DFT results

At the EAM (force field) level, AuAgCu2 (I4/mmm) shows a cell volume per atom of 14.6 A^3/atom.
According to r2SCAN, Sn2Hg2ZnS5 (R3m) has a cell volume per atom of 27.7 A^3/atom.
At the BEEF-vdW level, NaTlTe₂ (R3̄m) shows a cell volume per atom of 33.3 A^3/atom.
At the PBEsol level, ordered Ga₀.₇₅Al₀.₂₅Sb₀.₇₅As₀.₂₅ (Pm) shows a cell volume per atom of 27.2 A^3/atom.
At the BEEF-vdW level, SrMg₃O₄ (Cmmm) shows a cell volume per atom of 11.8 A^3/atom.
At the Stillinger-Weber (force field) level, ordered HgS₀.₂Se₀.₂Te₀.₆ (R3m) (-2% strain applied along the [0001] axis) shows a cell volume per atom of 30.4 A^3/atom.
At the r2SCAN level, SrBiBS₄ (C2/m) (biaxial ε∥ = +1.2%, (100) plane) shows a cell volume per atom of 24.1 A^3/atom.
At the PET-OMAD-S+D3(BJ) (machine-learned potential) level, ordered Sc₀.₅In₀.₅N (I4₁/amd) shows a cell volume per atom of 11.6 A^3/atom.
According to PET-OMAD-S (machine-learned potential), CsPSSe2 (Immm) (+0.8% uniaxial strain along [100]) has a cell volume per atom of 31.9 A^3/atom.
At the MACE-MPA-0 (machine-learned potential) level, Mg₂Y₆Ga₃Si (I4mm) (biaxial ε∥ = -0.8%, (001) plane) shows a cell volume per atom of 24.1 A^3/atom.
At the r2SCAN level, 9R-barium ruthenate (+1.6% strain applied along the [0001] axis) shows a cell volume per atom of 13.8 A^3/atom. As measured, unstrained BaRuO3 (R-3m) has a volume of 13.78 Å³/atom (diffraction).
At the r2SCAN level, Ge5C (P21) (+3% uniaxial strain along [010]) shows a cell volume per atom of 17.3 A^3/atom.
According to r2SCAN, Ti₂SbS (R3m) has a cell volume per atom of 17.8 A^3/atom.
According to HSE06, Ag₂AuTlTiTe₄ (P4̄2m) has a cell volume per atom of 33.8 A^3/atom.
According to MS0, ruthenium metal (Ru) (R3̄m) has a cell volume per atom of 13.4 A^3/atom. In the lab, Ru (P63/mmc) shows a volume of 13.57 Å³/atom (diffraction).
According to r2SCAN+D3(BJ)+SOC, InAl7N5AsP2 (Pm) (+1% uniaxial strain along [010]) has a cell volume per atom of 14.4 A^3/atom.
At the WC level, chalcopyrite zinc silicon phosphide (I4̄2d) shows a cell volume per atom of 18.9 A^3/atom.
At the HISS+SOC level, Be₂PbZnTe₄ (P3m1) shows a cell volume per atom of 28.6 A^3/atom.
At the MACE-MPA-0 (machine-learned potential) level, Zr₂Ti₂PbSn (I4mm) shows a cell volume per atom of 21.5 A^3/atom.
At the r2SCAN level, greenockite (cadmium(II) sulfide) (+2% strain applied along the [0001] axis) shows a cell volume per atom of 25.6 A^3/atom. Measurements on unstrained CdS (P63mc) find a volume of 25.12 Å³/atom (diffraction).
According to PET-MAD-S 1.6 (machine-learned potential), Hf₃NbRh₂ (P4/mmm) has a cell volume per atom of 18.1 A^3/atom.
At the PBEsol level, iron monosilicide (FeSi) (P6/mmm) shows a cell volume per atom of 12.6 A^3/atom.
According to HSE06+D3(BJ), InTeI (P1̄) has a cell volume per atom of 36.5 A^3/atom. In the lab, InTeI (P21/c) shows a volume of 38.96 Å³/atom (diffraction).
At the PBEsol level, ordered Ba₀.₅Sr₀.₅FeO₃ (Fm3̄m) shows a cell volume per atom of 11.3 A^3/atom.
According to optPBE-vdW, ordered Mg₀.₅Cd₀.₂₅Zn₀.₂₅O (P4̄m2) (-0.5% strain applied along the [001] axis) has a cell volume per atom of 13.3 A^3/atom.
According to HSE06, BaCu₂Si (Pmmn) has a cell volume per atom of 21.5 A^3/atom.
According to vdW-DF-cx, PbGe₂Si₅ (P3m1) has a cell volume per atom of 23.0 A^3/atom.
At the HISS+SOC level, LaAu2Si2 (I4/mmm) shows a cell volume per atom of 19.2 A^3/atom. In experiments on it, the volume is 19.15 Å³/atom (diffraction).
At the rMS-RPBEl level, AgSn₂Te₃ (Immm) shows a cell volume per atom of 28.8 A^3/atom.
At the rMS-RPBEl level, Ca₂BiSb₂ (Immm) shows a cell volume per atom of 31.2 A^3/atom.
At the HSE06+D3 level, TeSe₂ (C2) (-2% strain applied along the [010] axis) shows a cell volume per atom of 30.2 A^3/atom.
According to r2SCAN, ordered In₀.₂₅Al₀.₇₅P (R3m) has a cell volume per atom of 21.8 A^3/atom.